barium lanthanum oxide BaLa2O4 [Fd-3m] / r2SCAN / mean atomic volume 20.6 A^3/atom
titanium molybdenum carbide Ti4MoC5 [R-3m] / r2SCAN / width of the spectral range with hyperbolic behavior 0.00 eV / chroma 3 / L* 72 / a* (redness/greenness) 1 / b* -3 / lowest of the three principal plasma energies 3.41 eV
potassium indium tin telluride KInSnTe4 [I222] / r2SCAN+rVV10 / heat of formation -0.56 eV per atom
NaLi2AgSe2 [Ibam] / a calculation of effective masses (r2SCAN on HSE06's structure, without spin-orbit coupling) / r²SCAN mean hole effective mass mh* 0.93 mₑ / electron effective mass for density of states calculations 0.42 mₑ / smallest principal value of the conduction-band effective mass tensor 0.35 mₑ / heaviest principal electron mass 0.49 mₑ / energy separation to the next conduction band at the CBM 0.41 eV / hole DOS mass 1.26 mₑ
intermetallic PdGa5 [I4/mcm] / PBEsol / mean atomic volume 16.9 A^3/atom [observed: volume = 17.33 Å³/atom (diffraction)]
Ag2Ti2P2S11 [Pnma] / r2SCAN+rVV10 / net magnetization 0.00 μB per atom
lead titanium oxide PbTiO3 [R3m], start: r²SCAN / GW (G0W0 from r2SCAN) / calculated E_gap 3.70 eV
Na3BaSrN [P3m1] / PBEsol / electrical resistivity due to phonon scattering at 300 K along the least resistive direction 10.20 μΩ-cm / ratio of the largest to the smallest principal resistivity 9.52 / electron-phonon resistivity at 77 K in the Ziman approximation 2.69 μΩ-cm / temperature coefficient of the phonon-limited resistivity at 300 K 0.356 % per K / Drude relaxation time at 300 K 24.3 fs / plasma frequency (PBEsol) 3.72 eV
Si2As2O7 [P321] / r2SCAN+rVV10 / mean atomic volume 15.9 A^3/atom
barium osmium boride BaOsB [P4/nmm] / r2SCAN / net magnetization 0.00 μB per atom
TbAsO4 [I41/amd] / r2SCAN / mean atomic volume 13.2 A^3/atom [observed: volume = 13.24 Å³/atom (diffraction)]
NaCa3SbO6 [R-3c] / r2SCAN / mean atomic volume 13.0 A^3/atom
RbK2Hg3 [Cmcm] / r2SCAN+rVV10 / net magnetization 0.00 μB per atom
intermetallic Pt2HfAl [P63/mmc] / r2SCAN / mean atomic volume 16.9 A^3/atom
ytterbium germanide Yb2Ge [Fm-3m] / PBEsol / Hubbard-I f-to-conduction-band excitation energy 0.5 eV
YB3C3 [Cmme] / r2SCAN / heat of formation -0.32 eV per atom